Computed values

* Li2BiNbO6 (space group R3): SevenNet-0 (machine-learned potential) VRH shear modulus G 51.99 GPa, E_Hill 128.7 GPa, elastic constant C11 143.9 GPa, elastic constant C12 44.97 GPa, elastic constant C13 50.03 GPa, elastic constant C33 159.6 GPa
* Mn2Fe3Co7 (space group Fmmm): MEAM (force field) VRH shear modulus G 70.54 GPa, E_Hill 189.4 GPa, VRH Poisson's ratio 0.343, speed of sound (longitudinal, polycrystalline) 5.932 km/s, transverse wave speed cT in a polycrystalline solid 2.903 km/s, Debye temperature ΘD from the average sound velocity 431.2 K
* Mg2GeSiO6 (space group R3): rigid-ion Morse (force field) VRH shear modulus G 88.37 GPa, E_Hill 230.2 GPa, elastic constant C11 382.4 GPa, elastic constant C12 158.6 GPa, elastic constant C13 88.77 GPa, elastic constant C33 327.3 GPa
* PtAuNi2Si2 (space group P3m1): PET-OMat-S (machine-learned potential) VRH shear modulus G 42.67 GPa, E_Hill 116.1 GPa, elastic constant C11 230.4 GPa, elastic constant C12 125.9 GPa, elastic constant C13 107.1 GPa, elastic constant C33 148.8 GPa
* TiNbMo2 (space group P2/m): SevenNet-l3i5 (machine-learned potential) VRH shear modulus G 28.97 GPa, E_Hill 82.43 GPa, VRH Poisson's ratio 0.423, speed of sound (longitudinal, polycrystalline) 5.090 km/s, transverse wave speed cT in a polycrystalline solid 1.862 km/s, Debye temperature ΘD from the average sound velocity 247.1 K
* GeSi2O6 (space group C2): rigid-ion Morse (force field) VRH shear modulus G 32.11 GPa, E_Hill 69.64 GPa
* CoPd2Fe (space group P2/m): PET-OMat-S (machine-learned potential) VRH shear modulus G 67.72 GPa, E_Hill 178.5 GPa, VRH Poisson's ratio 0.318, speed of sound (longitudinal, polycrystalline) 5.039 km/s, transverse wave speed cT in a polycrystalline solid 2.604 km/s, Debye temperature ΘD from the average sound velocity 363.4 K
* rock-salt nickel oxide: MACE-MPA-0 (machine-learned potential) VRH shear modulus G 116.8 GPa, E_Hill 293.0 GPa, elastic constant C11 354.6 GPa, elastic constant C12 121.3 GPa, elastic constant C44 116.8 GPa, VRH Poisson's ratio 0.255 [experimental value: shear modulus 90.8 GPa (at 298 K, from the elastic constants), Young's modulus 231.9 GPa (single crystal, 298 K), C11 334 GPa (read from graph), C12 125 GPa (NaCl-type, 296 K), C44 105 GPa (NaCl-type, 296 K), Poisson's ratio 0.28 (single crystal, 298 K)]